crystal & space group & case & method & remark & result & measured \\
\hline
alpha-diantimony tritelluride & - & free-standing 2D crystal, 2 layers & r2SCAN+D3(BJ) & - & mean distance to the nearest neighbour 3.028 Å; height between the outermost atoms 17.72 Å; mean spacing of the layers 10.36 Å & - \\
Zn$_{3}$S$_{2}$Se(11$\bar{2}$0) & P3m1, no. 156 & 7.7 Å film & HSEsol & - & electron affinity 3.26 eV & - \\
β-gallium monosulfide & - & neutral Ga vacancy, 32-atom cell & PBE+D3(BJ) & - & mean outward shift of the defect site's first shell of neighbours -0.019 Å; largest shift of a host atom 0.767 Å & - \\
copper diphosphide & P2$_{1}$/c, no. 14 & Zn-on-Cu substitution, 1 in 8 & LDA & - & calculated widest gap near the Fermi level 0.709 eV; calculated gap between filled and empty levels 0.000 eV & undoped CuP2 (P21/c): band gap 1.51 eV (optical absorption edge at room temperature) \\
chalcopyrite MgSiAs2 & I-42d & neutral Mg-on-Si antisite, 32-atom cell, from the pure elements & LAK & doubtful: it includes the strain energy of another functional's geometry & formation energy 1.60 eV & - \\
La$_{5}$Bi$_{3}$ & P6$_{3}$/mcm, no. 193 & - & PW91 & doubtful & density of states within about 0.4 eV of the Fermi level 1.004 states/eV per atom & - \\
yttrium orthoniobate(001) & P2/c, no. 13 & 5.3 Å film & r²SCAN & - & ionization energy 7.55 eV & - \\
marcasite-type ruthenium diantimonide(100) & Pnnm, no. 58 & 15.0 Å film & PBE & - & mean distance to the nearest neighbour 2.613 Å; distance between the film's outermost nuclei 14.26 Å; shortest distance between two atoms 2.559 Å & - \\
Al2B2AsP2Sb & P1 & - & SevenNet-0 (machine-learned potential) & - & energy of mixing from Al2B2As3Sb and Al2B2P3Sb in the Cm structure -2.014 meV/atom & - \\
Al5GaAs4Sb2 & Cm & - & r2SCANh & doubtful: it includes the strain energy of another functional's geometry & energy of mixing from Al3As2Sb and Ga3As2Sb in the Imm2 structure -3.556 meV/atom & - \\
WMoO$_{6}$ & Pm, no. 6 & - & PBE0@PBE & - & calculated band gap 3.73 eV & - \\
fcc elemental ruthenium(111) & - & 17.6 Å film & PBE & - & work function 4.96 eV & Ru (P63/mmc): work function 4.5 eV \\
AgCoAl(100) & I4mm, no. 107 & 8.7 Å film & PBEsol & - & surface energy 1.94 J/m2 & - \\
In$_{3}$NPAs(11$\bar{2}$0) & P3m1, no. 156 & 7.9 Å film & PBEsol & - & ionization energy 5.13 eV & - \\
Sn$_{2}$S$_{3}$Se & Cm, no. 8 & free-standing 2D crystal, 1 layer & r2SCAN+D3(BJ) & doubtful & electron affinity 5.12 eV & - \\
PbSiGe$_{2}$ & R3m, no. 160 & - & PBE & - & volume 27.3 Å³/atom & - \\
HfTiNb2N4 & Pmm2 & neutral N vacancy (next to 2 Hf, 2 Nb and 2 Ti), 32-atom cell & PBE & - & density of states within about 0.4 eV of the Fermi level 0.407 states/eV per atom & - \\
FeB-type titanium monosilicide(001) & - & 9.9 Å film & PBE & doubtful: it includes the strain energy of another functional's geometry & surface energy 2.51 J/m2 & - \\
dirhodium trisulfide(0001) & R$\bar{3}$c, no. 167 & 10.6 Å film & PBE & - & electron affinity 4.83 eV & - \\
Ga4P3N & P-43m & Si substituting for N, 1 in 4 & PBE & - & lattice constant a 5.332 Å; mean distance from the doped site to its 4 nearest neighbours 2.420 Å; change in volume per atom 3.722 % & - \\
niobium(IV) sulfide & R$\bar{3}$m, no. 166 & free-standing 2D crystal, 1 layer & LDA & - & calculated band gap 0.00 eV & bulk NbS2 (2H, P63/mmc): band gap 0 eV (a metal, no gap) \\
B2 CoTi & Pm-3m & (110) surface, 4.2 Å film & PBE & - & work function 4.05 eV & - \\
hafnium zirconate & P$\bar{4}$m2, no. 115 & neutral Zr vacancy, 24-atom cell, from the pure elements & SevenNet-0 (machine-learned potential) & - & formation energy 15.32 eV & - \\
Hf$_{2}$Zr$_{2}$N$_{3}$ & R3m, no. 160 & neutral Zr vacancy (3-fold site), under -0.8% of biaxial strain in the (0001) plane (on the ordered crystal's own axes), 28-atom cell & PBE & doubtful & density of states within about 0.4 eV of the Fermi level 0.417 states/eV per atom & - \\